According to r²SCAN, FeCo4Pt (#191) has a lattice constant a of 4.047 Å, a lattice constant c of 5.050 Å, a density of 11.28 g/cm³, a mean distance to the nearest neighbour of 2.399 Å, a shortest distance from Fe to its first shell of neighbours of 2.525 Å and a longest distance from Fe to its first shell of neighbours of 2.615 Å. According to r2SCAN+D3(BJ), CuS2C2O6F6 (#2) has a lattice constant a of 4.728 Å, a lattice constant b of 4.870 Å, a lattice constant c of 10.52 Å, a density of 2.884 g/cm³ and a mean distance to the nearest neighbour of 1.427 Å. In the lab, it shows a = 4.99 Å (synchrotron X-ray powder diffraction, on the paper's own axes). At the GGA-PBEsol level, Ti2PtAl3 (#194) ((0001)-plane biaxial strain: +3%) shows a lattice constant a of 5.296 Å, a lattice constant c of 7.902 Å, a density of 6.432 g/cm³, a mean distance to the nearest neighbour of 2.618 Å, a shortest distance from Pt to its first shell of neighbours of 2.526 Å and a longest distance from Pt to its first shell of neighbours of 2.526 Å. According to r²SCAN, MgIn2Te4 (I422) (at 4 GPa) has a lattice constant a of 7.752 Å, a lattice constant c of 6.912 Å, a density of 6.112 g/cm³ and a mean distance to the nearest neighbour of 2.854 Å. As measured, MgIn2Te4 (β-Cu2HgI4 type, I-42m) at ambient pressure has a density of 5.39 g/cm³. At the HSE06+D3 level, Hf4ZrS6Se4 (#156) (under an applied pressure of 0.5 GPa) shows a lattice constant a of 3.663 Å, a lattice constant c of 30.24 Å, a density of 6.207 g/cm³ and a mean distance to the nearest neighbour of 2.568 Å. At the r²SCAN level, TaRuAgO6 (#149) shows a lattice constant a of 5.189 Å, a lattice constant c of 4.726 Å, a density of 7.323 g/cm³ and a mean distance to the nearest neighbour of 1.988 Å. At the r²SCAN level, Ti3VC2P2 (P3m1) shows a lattice constant a of 3.154 Å, a lattice constant c of 11.29 Å, a density of 4.790 g/cm³ and a mean distance to the nearest neighbour of 2.222 Å. At the r2SCAN+D3(BJ) level, C3H6N6O5 (#14) (under an applied pressure of 3 GPa) shows a lattice constant a of 9.753 Å, a lattice constant b of 7.258 Å, a lattice constant c of 9.878 Å, a density of 2.019 g/cm³, a mean distance to the nearest neighbour of 1.177 Å and a shortest distance from N to its first shell of neighbours of 1.009 Å. Experimentally, C3H6N6O5 (P21/c) has a = 10.165, b = 7.812, c = 9.959 Å (173 K, X-ray diffraction, on the paper's own axes). At the GGA-PBEsol level, LaAg2Zn (#15) shows a lattice constant a of 5.460 Å, a lattice constant b of 12.96 Å, a lattice constant c of 5.436 Å, a density of 8.300 g/cm³, a mean distance to the nearest neighbour of 2.758 Å and a β of the conventional cell of 119.1 °. According to HSE, CsSrCO3F (#187) ((11-20)-plane biaxial strain: -3%) has a lattice constant a of 5.310 Å, a lattice constant c of 4.807 Å, a density of 4.127 g/cm³, a mean distance to the nearest neighbour of 1.842 Å, a shortest distance from Sr to its first shell of neighbours of 2.403 Å and a longest distance from Sr to its first shell of neighbours of 2.774 Å. At the r²SCAN level, Zn2VSe4 (#82) ((001)-plane biaxial strain: +2.4%) shows a lattice constant a of 5.709 Å, a lattice constant c of 10.65 Å, a density of 4.761 g/cm³, a mean distance to the nearest neighbour of 2.392 Å, a shortest distance from V to its first shell of neighbours of 2.361 Å and a longest distance from V to its first shell of neighbours of 2.361 Å. At the r²SCAN level, Ge6Se5Te (#12) (uniaxially strained by +3% along [100]) shows a lattice constant a of 13.70 Å. At the r²SCAN level, Hf2In2C (#166) shows a lattice constant a of 3.330 Å, a lattice constant c of 30.35 Å, a density of 10.23 g/cm³, a mean distance to the nearest neighbour of 2.481 Å, a shortest distance from In to its first shell of neighbours of 2.798 Å and a longest distance from In to its first shell of neighbours of 3.330 Å. At the HSE level, RbKC2O2 (#63) (uniaxially strained by -3% along [010]) shows a lattice constant a of 5.792 Å, a lattice constant b of 12.58 Å, a lattice constant c of 5.784 Å, a density of 2.847 g/cm³, a mean distance to the nearest neighbour of 1.713 Å and a shortest distance from O to its first shell of neighbours of 1.293 Å. At the r²SCAN level, Mn5Si3 (#193) ((0001)-plane biaxial strain: +0.5%) shows a lattice constant a of 6.711 Å, a lattice constant c of 4.516 Å, a density of 6.768 g/cm³, a mean distance to the nearest neighbour of 2.292 Å, a shortest distance from Mn to its first shell of neighbours of 2.258 Å and a longest distance from Mn to its first shell of neighbours of 2.844 Å. Experimentally, unstrained Mn5Si3 (Mn5Si3 type, P63/mcm) has a = 6.91, c = 4.814 Å. Experimentally, unstrained Mn5Si3 (hexagonal, P63/mcm) has a density of 6.02 g/cm³ (theoretical density). At the r²SCAN level, NbMoCu3Al3 (#25) (uniaxially strained by +2.4% along [001]) shows a lattice constant a of 3.756 Å, a lattice constant b of 3.889 Å, a lattice constant c of 7.852 Å, a density of 6.667 g/cm³, a mean distance to the nearest neighbour of 2.617 Å and a shortest distance from Al to its first shell of neighbours of 2.526 Å. At the r²SCAN level, UBi2O6 (#164) shows a lattice constant a of 3.881 Å, a lattice constant c of 9.581 Å, a density of 9.990 g/cm³ and a mean distance to the nearest neighbour of 2.192 Å. According to r²SCAN, W4Ir2PtAg (Pmm2) (+0.5% biaxial strain in the (001) plane) has a lattice constant a of 2.777 Å, a lattice constant b of 4.511 Å, a lattice constant c of 9.814 Å, a density of 19.22 g/cm³, a mean distance to the nearest neighbour of 2.765 Å and a shortest distance from Ir to its first shell of neighbours of 2.754 Å. At the r²SCAN level, MoNi5 (#189) (under an applied pressure of 15 GPa) shows a lattice constant a of 4.288 Å, a lattice constant c of 3.995 Å, a density of 10.16 g/cm³, a mean distance to the nearest neighbour of 2.444 Å, a shortest distance from Mo to its first shell of neighbours of 2.476 Å and a longest distance from Mo to its first shell of neighbours of 2.486 Å. According to r²SCAN, ordered Mg1.5Zn0.5Au (#65) (uniaxially strained by -3% along [010]) has a lattice constant a of 4.465 Å, a lattice constant b of 13.11 Å, a lattice constant c of 3.512 Å, a density of 8.599 g/cm³, a mean distance to the nearest neighbour of 2.790 Å and a shortest distance from Au to its first shell of neighbours of 2.753 Å. According to r²SCAN, NiPtAuZn (#123) (in the ferromagnetic phase) has a lattice constant a of 3.951 Å, a lattice constant c of 7.270 Å, a density of 15.11 g/cm³ and a mean distance to the nearest neighbour of 2.656 Å. According to r²SCAN, KRb2Ag3O6 (#12) has a lattice constant a of 9.592 Å, a lattice constant b of 11.94 Å, a lattice constant c of 8.025 Å, a density of 5.186 g/cm³, a mean distance to the nearest neighbour of 2.233 Å and a β of the conventional cell of 118.6 °. According to r²SCAN, Ga3PBi2 (#123) has a lattice constant a of 3.407 Å, a lattice constant c of 11.64 Å, a density of 8.088 g/cm³ and a mean distance to the nearest neighbour of 2.956 Å. According to HSE06+D3, C14H12N2O4 (#2) has a lattice constant a of 3.847 Å, a lattice constant b of 8.850 Å, a lattice constant c of 9.646 Å, a density of 1.495 g/cm³, a mean distance to the nearest neighbour of 1.131 Å and a shortest distance from O to its first shell of neighbours of 1.054 Å. Experimentally, it has a = 3.875, b = 8.906, c = 10.016 Å (on the paper's own axes).